First-principles data

* zincblende HfC (space group F-43m, no. 216): DFT-PBE calculated band gap 0.29 eV
* GaY2BP4 (space group Pm, no. 6): optB88-vdW calculated band gap 0.00 eV
* ordered LiTa0.5Nb0.5O3 (space group R3, no. 146), R3 chemical order, 12% hetero-pairs: revPBE calculated band gap 2.39 eV
* TiPtSe4 (space group P2/m), at 4 GPa: rev-vdW-DF2 calculated band gap 0.00 eV
* ScGaO3 (space group R3c): DFT-PBEsol calculated band gap 3.91 eV
* CdZnSSe (space group Pmm2): GW (G0W0 from PBE) calculated band gap 1.81 eV [experimental value: Cd0.5Zn0.5S0.5Se0.5 (wurtzite, P63mc): band gap 2.45 eV (film, 300 K, optical transmission)]
* Cd5HgS3Se3 (space group Cm), +3% biaxial strain in the (001) plane: HSE06@PBE calculated band gap 1.24 eV
* MgZn2O3 (space group P3m1, no. 156), at 8 GPa: DFT-r2SCAN calculated band gap 1.89 eV [experimental value: MgZn2O3 (alloy, P63mc): band gap 3.99 eV (film, optical transmission)]